First-principles data

According to r2SCAN meta-GGA, Pd14PtZn (P4/mmm) has a zz component of the Zn electric-field-gradient tensor in its principal axis system of -0.65 ×10²¹ V/m², an asymmetry parameter of the electric field gradient at Zn of 0.00, a magnitude of CQ(Zn) of 1.90 MHz and a max. NQR freq. (Zn) of 0.571 MHz. According to r2SCAN meta-GGA, K₂Rh₂SnO₆ (C2/m) has a zz component of the K electric-field-gradient tensor in its principal axis system of -4.49 ×10²¹ V/m², an asymmetry parameter of the electric field gradient at K of 0.27, a magnitude of CQ(K) of 6.55 MHz, a max. NQR freq. (K) of 3.31 MHz, a zz component of the Rh electric-field-gradient tensor in its principal axis system of -2.42 ×10²¹ V/m² and an asymmetry parameter of the electric field gradient at Rh of 0.03. Experiment gives SrZrO3 (Pnma) a field gradient asymmetry of 0.62 (for Sr, by nuclear magnetic resonance) and a quadrupole coupling of 31.2 MHz (for Sr, for ⁸⁷Sr, by nuclear magnetic resonance). At the r2SCAN meta-GGA level, SrZrO₃ (Imma) shows a zz component of the Sr electric-field-gradient tensor in its principal axis system of -4.84 ×10²¹ V/m², an asymmetry parameter of the electric field gradient at Sr of 0.48, a magnitude of CQ(Sr) of 35.7 MHz, a max. NQR freq. (Sr) of 5.84 MHz, a zz component of the Zr electric-field-gradient tensor in its principal axis system of -1.89 ×10²¹ V/m² and an asymmetry parameter of the electric field gradient at Zr of 0.56. According to r2SCAN+rVV10, CH₃OSCl (P2₁/c) has a zz component of the S electric-field-gradient tensor in its principal axis system of -21.4 ×10²¹ V/m², an asymmetry parameter of the electric field gradient at S of 0.66, a magnitude of CQ(S) of 35.9 MHz, a max. NQR freq. (S) of 19.2 MHz, a zz component of the Cl electric-field-gradient tensor in its principal axis system of 29.4 ×10²¹ V/m² and an asymmetry parameter of the electric field gradient at Cl of 0.05. According to r2SCAN+rVV10, K₆Te₂Se (Immm) has a zz component of the Te electric-field-gradient tensor in its principal axis system of -0.98 ×10²¹ V/m², an asymmetry parameter of the electric field gradient at Te of 0.39, a zz component of the Se electric-field-gradient tensor in its principal axis system of 1.38 ×10²¹ V/m² and an asymmetry parameter of the electric field gradient at Se of 0.05. According to r2SCAN meta-GGA, Hf3NiGe3 (C2/m) has a zz component of the Ni electric-field-gradient tensor in its principal axis system of 1.75 ×10²¹ V/m², an asymmetry parameter of the electric field gradient at Ni of 0.84, a magnitude of CQ(Ni) of 6.85 MHz and a max. NQR freq. (Ni) of 3.80 MHz. According to r2SCAN+U, In₃CrF₆ (R3̄) has a zz component of the In electric-field-gradient tensor in its principal axis system of 7.67 ×10²¹ V/m², an asymmetry parameter of the electric field gradient at In of 0.84, a magnitude of CQ(In) of 143 MHz and a max. NQR freq. (In) of 22.4 MHz. According to r2SCAN meta-GGA, SrCuInP₂ (C2/m) has a zz component of the Sr electric-field-gradient tensor in its principal axis system of 3.07 ×10²¹ V/m², an asymmetry parameter of the electric field gradient at Sr of 0.97, a magnitude of CQ(Sr) of 22.7 MHz, a max. NQR freq. (Sr) of 3.47 MHz, a zz component of the Cu electric-field-gradient tensor in its principal axis system of 10.8 ×10²¹ V/m² and an asymmetry parameter of the electric field gradient at Cu of 0.05. According to r2SCAN+rVV10, Rb2SrNb6Cl18 (R-3) has a zz component of the Rb electric-field-gradient tensor in its principal axis system of 2.02 ×10²¹ V/m², an asymmetry parameter of the electric field gradient at Rb of 0.00, a magnitude of CQ(Rb) of 6.51 MHz, a max. NQR freq. (Rb) of 3.26 MHz, a zz component of the Sr electric-field-gradient tensor in its principal axis system of -0.26 ×10²¹ V/m² and an asymmetry parameter of the electric field gradient at Sr of 0.00. According to r2SCAN meta-GGA, TiMn₂B₄ (Immm) has a zz component of the Ti electric-field-gradient tensor in its principal axis system of -1.76 ×10²¹ V/m², an asymmetry parameter of the electric field gradient at Ti of 0.06, a magnitude of CQ(Ti) of 10.5 MHz, a max. NQR freq. (Ti) of 2.25 MHz, a zz component of the Mn electric-field-gradient tensor in its principal axis system of -2.36 ×10²¹ V/m² and an asymmetry parameter of the electric field gradient at Mn of 0.94. At the r2SCAN meta-GGA level, HfIr₃B₄ (P6₃/m) shows a zz component of the Hf electric-field-gradient tensor in its principal axis system of 1.82 ×10²¹ V/m², an asymmetry parameter of the electric field gradient at Hf of 0.00, a magnitude of CQ(Hf) of 148 MHz and a max. NQR freq. (Hf) of 31.7 MHz. According to r2SCAN meta-GGA, BaGaSn (P3m1) has a zz component of the Ba electric-field-gradient tensor in its principal axis system of 1.84 ×10²¹ V/m², an asymmetry parameter of the electric field gradient at Ba of 0.00, a magnitude of CQ(Ba) of 10.5 MHz, a max. NQR freq. (Ba) of 5.26 MHz, a zz component of the Ga electric-field-gradient tensor in its principal axis system of 0.95 ×10²¹ V/m² and an asymmetry parameter of the electric field gradient at Ga of 0.00.